Calculated properties

MgTiO3 (Cmcm) by SevenNet-0 (machine-learned potential) => G_VRH 46.76 GPa, E_VRH 127.6 GPa, ν_VRH 0.364, longitudinal sound velocity vl (polycrystalline) 7.359 km/s, speed of sound (shear waves, polycrystal) 3.402 km/s, Debye temperature from elastic constants 531.8 K [lab value: MgTiO3 (R-3): Debye temperature 687 K (from elastic constants, from the density and sound velocities measured by Liebermann); MgTiO3 (ilmenite structure, R-3): longitudinal speed of sound 8.38 km/s (polycrystal), transverse speed of sound 4.49 km/s (polycrystal)]
Nb2WSi3C6 (P3m1, #156) by PET-OMAD-S (machine-learned potential) => G_VRH 58.22 GPa, E_VRH 159.8 GPa, C11 325.7 GPa, C12 121.8 GPa, C13 145.0 GPa, C33 418.2 GPa
HfAlPd6 (P4/mmm, #123) by PET-OMat-S (machine-learned potential) => G_VRH 67.12 GPa, E_VRH 177.4 GPa, C11 227.1 GPa, C12 136.4 GPa, C13 138.2 GPa, C33 211.4 GPa
Na3ReH6 (Fm-3m) by PET-OMat-S (machine-learned potential) => G_VRH 11.93 GPa, E_VRH 32.53 GPa, C11 72.67 GPa, C12 23.03 GPa, C44 6.95 GPa, ν_VRH 0.363
Ba2AlNbO6 (Fm-3m, #225) by SevenNet-l3i5 (machine-learned potential) => G_VRH 86.70 GPa, E_VRH 220.3 GPa, C11 235.6 GPa, C12 122.3 GPa, C44 115.3 GPa, ν_VRH 0.271
Sc4Pd4SnPb (P4/mbm) by MACE-MPA-0 (machine-learned potential) => G_VRH 35.19 GPa, E_VRH 92.86 GPa, maximum phonon frequency at Γ (simulation cell) 212.2 cm^-1, ΔE relative to the P4/m configuration -0.666 meV atom⁻¹, ν_VRH 0.319, longitudinal sound velocity vl (polycrystalline) 4.106 km/s
TiPdGe (F-43m) by r²SCAN => G_VRH 55.13 GPa, E_VRH 147.2 GPa, energy per atom referenced to the Pnma structure 64.96 meV atom⁻¹, ν_VRH 0.335, longitudinal sound velocity vl (polycrystalline) 5.531 km/s
MgScNO (Pbcm) by r²SCAN => G_VRH 70.92 GPa, E_VRH 184.0 GPa, ν_VRH 0.297, longitudinal sound velocity vl (polycrystalline) 8.577 km/s, speed of sound (shear waves, polycrystal) 4.607 km/s
C6H6N2OSe2 (P21, #4) by rVV10 => G_VRH 4.91 GPa, E_VRH 13.36 GPa, ν_VRH 0.360
LaAlSe3 (R-3c, #167) by MACE-MPA-0+D3(BJ) (machine-learned potential) (remark: doubtful: the cell is unstable against strain in DFT) => G_VRH 18.62 GPa, E_VRH 51.51 GPa, C11 109.9 GPa, C12 77.42 GPa, C13 53.08 GPa, C33 89.10 GPa
K2ScRuO6 (Fm-3m) by MACE-MPA-0 (machine-learned potential) => G_VRH 65.06 GPa, E_VRH 166.0 GPa, C11 238.7 GPa, C12 65.69 GPa, C44 53.70 GPa, ν_VRH 0.276
MnRu5Sn6 (C2/m, #12) by SevenNet-l3i5 (machine-learned potential) => G_VRH 35.90 GPa, E_VRH 98.26 GPa, ν_VRH 0.369, longitudinal sound velocity vl (polycrystalline) 4.401 km/s, speed of sound (shear waves, polycrystal) 2.008 km/s, Debye temperature from elastic constants 249.2 K